C54 Si2Ti, (001) in-plane biaxial strain of +0.5% by DFT-PBE => mean atomic volume 14 Å3/atom [experiment: unstrained Si2Ti (Fddd): volume 14.14 Å³/atom (diffraction)]
Mo3WS8 (P-6m2) by GFN1-xTB (tight binding) (remark: doubtful: it relaxed to a cell whose proportions differ from the given one's by over 8%; without LO-TO splitting) => highest phonon wavenumber at q = 0 (without LO–TO splitting) 443 1/cm
Se4SnZr (Imma), (100) in-plane biaxial strain of +2% by MACE-MPA-0 (machine-learned potential) => mean atomic volume 29 Å3/atom
ordered In0.375Ga0.625N (Pm) by GFN1-xTB (tight binding) => lowest zone-center optical phonon frequency (negative if imaginary) 71.72 1/cm
Se (P3121), (0001) in-plane biaxial strain of +2% by PBE+D3(BJ) (remark: doubtful) => static dielectric constant ε0 21 [experiment: unstrained Se (hexagonal (grey, metallic), P3121): static permittivity 8.5 (at 3.3 cm wavelength)]
ScSi4Sn3 (Pm-3m), (001) in-plane biaxial strain of +0.75% by PW91 => DOS within ~0.2 eV of EF 0.617 states/eV per atom
romarchite (OSn) by PBE+D3(BJ) => D_calc 6.397 g/cm^3, average nearest-neighbor distance 2.243 angstrom, a-axis length 3.838 angstrom, lattice parameter c 4.747 angstrom, avg. NN distance at the Sn site (4 neighbors) 2.243 angstrom [experiment: density 6.45 g/cm³ (tetragonal, 298 K), a = 3.802, c = 4.836 Å (tetragonal)]
Fe4Co (Fmmm), -1% uniaxial strain along [010] by DFT-PBE => longest Co–X distance (X = first-shell neighbor) 2.454 angstrom, ⟨ε⊥⟩ 0.283 %
ordered In0.25Ga0.25Sc0.5N (P3m1), P3m1 chemical order, 40% hetero-pairs by RPBE (remark: doubtful: it includes the strain energy of another functional's geometry) => energy relative to the P3m1 ordering with 20% unlike pairs 4.152 meV/atom
fluorite-type PtGa2 (Fm-3m) by SCAN (remark: doubtful: it includes the strain energy of another functional's geometry) => ΔHf -0.8 eV/atom
ordered Hf0.25Ti0.75O2 (C222), (001) in-plane biaxial strain of -2% by DFT-PBEsol => a-axis length 5.289 angstrom, unit cell dimension b 9.643 angstrom, lattice parameter c 5.527 angstrom, D_calc 5.303 g/cm^3, average nearest-neighbor distance 1.934 angstrom, shortest center-to-vertex distance in the Ti coordination polyhedron 1.907 angstrom
Hf7O16Sr2 (R-3), (0001) in-plane biaxial strain of -1.5% by DFT-PBE => out-of-plane strain normal to (0001) 1.149 %
Co3NiSi8 (Cmmm), (001) in-plane biaxial strain of -1.5% by DFT-PBEsol => DOS within ~0.4 eV of EF 0.265 states/eV per atom, strain energy per atom 5.930 meV/atom, average in-plane stress (tensile positive) -5.084 GPa
A15 GaMo3, 4.5 GPa by PET-OMAD-S (machine-learned potential) => mean atomic volume 15 Å3/atom [experiment: GaMo3 (Pm-3n) at ambient pressure: volume 15.06 Å³/atom (40 K, diffraction)]
PbF2 (Fm-3m) by HSEsol => calculated band gap 5.7 eV [experiment: band gap 5.0 eV (CaF2 type, approximate)]
CdCu (Fd-3m) by DFT-PBEsol => mean atomic volume 16 Å3/atom
ordered Ba0.5Sr0.5O (Imma), P-1 ordering by DFT (LDA) => D_calc 5.753 g/cm^3, average nearest-neighbor distance 2.614 angstrom, a-axis length 7.478 angstrom, unit cell dimension b 10.59 angstrom, lattice parameter c 7.494 angstrom
rhombohedral BaO3Ti (R3m) by DFT-HSE06 => calculated smallest valence-to-conduction band gap at the same k-point 4.486 eV [experiment: BaO3Ti (tetragonal, P4mm): smallest direct gap 3.13 eV (single crystal, 298 K, from k^2 extrapolation, optical absorption edge)]
BrClO5Pb3W (Cmcm), (010) in-plane biaxial strain of -2% by DFT-r2SCAN => a-axis length 5.537 angstrom, unit cell dimension b 13.69 angstrom, lattice parameter c 10.97 angstrom, D_calc 7.995 g/cm^3, average nearest-neighbor distance 2.233 angstrom, shortest center-to-vertex distance in the Br coordination polyhedron 3.078 angstrom
BiClV (P3m1) by rev-vdW-DF2 (remark: doubtful) => DOS within ~0.2 eV of EF 0.565 states/eV per atom, spin polarization around the Fermi energy 0.54 %
BrK (Pm-3m) by DFT-PBE => calculated smallest valence-to-conduction band gap at the same k-point 4.424 eV [experiment: BrK (Fm-3m): band gap 7.5 eV]
Mn2Ta Laves phase, (0001) in-plane biaxial strain of +0.8% by DFT-PBEsol => out-of-plane strain normal to (0001) -0.725 %
Ag2O5Si2 (P2) by DFT-PBE => mean atomic volume 15 Å3/atom
ordered Ga0.75Al0.25N (P3m1), +1% biaxial strain parallel to (10-10), zero out-of-plane strain by GW (G0W0 from PBE) => calculated band gap 3.4 eV [experiment: Ga0.75Al0.25N (alloy, amorphous): optical gap 4.1 eV (film, from transmission cutoff near 300 nm, UV-visible transmission)]
SnSe2 (P-3m1), on the lattice of PtSe2 by DFT (LDA) => DOS within ~0.2 eV of EF 0.341 states/eV per atom, average Fermi velocity 7.492 10⁵ m/s
Sn8Ge7C (F-43m) by RPBE => calculated band gap 0.0 eV
InGaAlAs3 (Imm2), -1% uniaxial strain along [010] by PET-OMat-S (machine-learned potential) => strain energy per atom 0.723 meV/atom, tension-positive uniaxial stress -0.887 GPa
CGeSi2 (P3m1) by DFT (LDA) => DOS at EF 0.263 states/eV per atom, average Fermi velocity 5.230 10⁵ m/s
B4ScTa (Pmmm) by MACE-MPA-0 (machine-learned potential) => mean atomic volume 10 Å3/atom
ordered Mg0.5Zn0.5O (R-3m), [11-20]–[1-100] shear strain: +2.4% by DFT-PBE => directionally averaged hole effective mass (harmonic mean) 1.193 m₀, strain energy per atom 1.672 meV/atom, tangential stress 2.259 GPa
BaK2MgO8P2 (P-3m1), -1.5% biaxial strain parallel to (0001), zero out-of-plane strain by DFT-r2SCAN => average nearest-neighbor distance 1.821 angstrom, shortest center-to-vertex distance in the Mg coordination polyhedron 2.081 angstrom, longest Mg–X distance (X = first-shell neighbor) 2.081 angstrom
AlN by DFT (LDA) => mean atomic volume 10 Å3/atom [experiment: volume 10.43 Å³/atom (diffraction)]